Computed values

Within SevenNet-0 (machine-learned potential), tetragonal Y₂CuPSe₂ (No. 119) is found to have a heat of formation of -1.03 eV per atom. TeO3 (R-3c) (+2.25% shear strain between [1-100] and [11-20]) was studied in PBEsol, where its E(ε) − E(0) equals 2.012 meV/atom and its shear stress τ equals 2.452 GPa. TiZr3S4Se4 (P3m1) (+1% uniaxial strain along [1-100]) was studied in r2SCAN+D3(BJ), where its E(ε) − E(0) equals 0.829 meV/atom and its applied uniaxial stress (σ > 0 for tension) equals 1.225 GPa. Within DD-RSH-CAM, C5H10N2NiO8 (P-1) (at 2 GPa) is found to have a max. atomic spin moment m_s of 1.833 μ_B. Within PBEsol, tetragonal NiTa₃W₂ (No. 123) is found to have a lowest optical-branch frequency at the BZ center (negative for an imaginary mode) of 69.13 cm-1. tetragonal Sn₃Au₂In₂ (No. 139) (+0.5% strain applied along the [010] axis) was studied in PBEsol, where its DOS within ~0.2 eV of E_F equals 0.410 states/eV per atom. Within TM, trigonal Pt₃Ti₂S₃Se₇ (No. 156) is found to have a DOS within ~0.4 eV of E_F of 0.251 states/eV per atom. Within PBEsol, MgZnS2 (P-4m2) (+0.75% biaxial strain in the (001) plane) is found to have a mean atomic volume of 20.9 Å3/atom. monoclinic MnAt₂ (No. 12) was studied in r2SCAN+D3(BJ), where its lattice constant a equals 7.346 Å, its b-axis length equals 4.231 Å, its length of lattice vector c equals 7.034 Å, its ρ_calc equals 7.215 g cm⁻³, its average nearest-neighbor distance equals 2.990 Å and its cell angle beta (conventional cell) equals 90.19 °. Within HSE06, hexagonal RuMoGe (No. 187) is found to have a heat of formation of -0.20 eV per atom. orthorhombic MnGe₂SSe₂ (No. 44) was studied in PBEsol, where its max. atomic spin moment m_s equals 4.094 μ_B. rhombohedral Hf₂ScLiO₆ (No. 146) (constrained to the LiScPb₂O₆ lattice) was studied in TASK, where its calculated band gap E_g equals 5.92 eV. Within r2SCAN+SOC, orthorhombic Ni₂Pt₃CoSi₃ (No. 44) (+1% strain applied along the [001] axis) is found to have a DOS within ~0.2 eV of E_F of 0.643 states/eV per atom. trigonal V₄Ti₃Nb₂ (No. 164) (-1% equibiaxial strain in (0001)) was studied in r2SCAN, where its mean atomic volume equals 15.5 Å3/atom. Within PBEsol, trigonal Mn₂PbCl₆ (No. 162) (uniaxial [0001] strain of +2%, laterally clamped) is found to have a max. atomic spin moment m_s of 4.405 μ_B, a MAE (positive for easy axis) of -0.042 meV/atom, a uniaxial magnetocrystalline anisotropy constant K_u (positive for easy axis) of -0.269 MJ/m³, an orbital part of the moment on the most strongly magnetic element of 0.005 μ_B, an E(ε) − E(0) of 1.080 meV/atom and an applied uniaxial stress (σ > 0 for tension) of 0.872 GPa. Within PET-OMat-S (machine-learned potential), α-manganese(II) sulfate ((001) in-plane biaxial strain of -3.6%, no out-of-plane cell relaxation) is found to have an E(ε) − E(0) of 18.70 meV/atom and an average in-plane stress (tensile positive) of -7.059 GPa. Within r2SCAN, Ba2FePtO6 (Fm-3m) is found to have a lattice constant a of 8.050 Å, a ρ_calc of 7.913 g cm⁻³, an average nearest-neighbor distance of 2.177 Å, a shortest O nearest-neighbour distance of 2.008 Å and a d_max from O to its first coordination shell of 2.017 Å. monoclinic GaCdCuS₃ (No. 8) (P1 atomic arrangement with 57% mixed pairs) was studied in r2SCAN, where its m_h* (harmonic average over directions) equals 0.413 m_e and its total-energy difference E − E(ordered Cm) equals 14.55 meV/atom. Na9NTe3 (Pm-3m) was studied in DD-RSH-CAM, where its calculated band gap E_g equals 1.84 eV. rhombohedral IrZnH₆ (No. 148) was studied in SevenNet-l3i5 (machine-learned potential) (remark: doubtful: it relaxed to a cell whose proportions differ from the given one's by over 8%), where its C44 equals 14.86 GPa, its Poisson's ratio from the Hill-averaged bulk and shear moduli equals 0.260, its longitudinal sound speed in the polycrystalline material equals 3.084 km s⁻¹, its speed of sound (shear waves, polycrystal) equals 1.756 km s⁻¹ and its θ_D from the mean sound velocity equals 267.0 K. hexagonal Au₃Nb₄ (No. 191) was studied in PET-MAD-S 1.6 (machine-learned potential), where its heat of formation equals 0.00 eV per atom. orthorhombic Ni₇PdPtRu₃ (No. 47) was studied in r2SCAN, where its calculated band gap E_g equals 0.00 eV. orthorhombic ordered Sc₀.₂In₀.₆Al₀.₂N (No. 44) was studied in DSH, where its calculated E_g (direct) equals 1.836 eV. Within r2SCAN, cubic ZnCoMn₂ (No. 216) (remark: not the ground state) is found to have a lattice constant a of 5.912 Å, a ρ_calc of 7.528 g cm⁻³ and an average nearest-neighbor distance of 2.560 Å. Within r2SCAN+SOC, orthorhombic ordered Cd₀.₅Hg₀.₅S (No. 33) (-0.75% equibiaxial strain in (001)) is found to have a m_h* (harmonic average over directions) of 0.336 m_e. triclinic C₉H₈BrNS (No. 2) (at 0.5 GPa) was studied in r2SCAN+D3(BJ) (remark: doubtful: the cells may differ in a second way, such as a distortion that only some of them made, so their differences needn't come from the stated change), where its m_h* (harmonic average over directions) equals 3.181 m_e. Zr4Si2CN (P-3m1) was studied in PBEsol, where its heat of formation equals -1.08 eV per atom. Within PET-OMat-S (machine-learned potential), tetragonal Co₅Pt₂Fe₇ (No. 123) is found to have a lowest optical-branch frequency at the BZ center (negative for an imaginary mode) of 42.56 cm-1. tetragonal Pd₂USi₂ (No. 139) (+2.4% equibiaxial strain in (001)) was studied in PBEsol, where its lattice constant a equals 4.096 Å, its length of lattice vector c equals 9.995 Å, its ρ_calc equals 10.04 g cm⁻³, its average nearest-neighbor distance equals 2.522 Å, its shortest Si nearest-neighbour distance equals 2.294 Å and its d_max from Si to its first coordination shell equals 2.454 Å. As measured, unstrained Pd2USi2 (I4/mmm) has a = 4.097 Å. Within r2SCAN, Lu2O3 (Cmcm) (-2% biaxial strain in the (010) plane) is found to have a d_max from Lu to its first coordination shell of 2.629 Å and a (010) out-of-plane strain of 1.431 %. tetragonal Ni₂Pt₂Fe₃Mn₃ (No. 99) (at 6 GPa) was studied in PBEsol+DMFT, where its long-time d-shell moment in the paramagnet (maximum over sites) equals 3.561 μ_B and its largest instantaneous d-shell moment m_inst equals 3.720 μ_B. Within mBJ, tetragonal ordered CdGe₀.₅Si₀.₅N₂ (No. 121) (-1.5% equibiaxial strain in (001)) is found to have a m_h* (harmonic average over directions) of 1.601 m_e.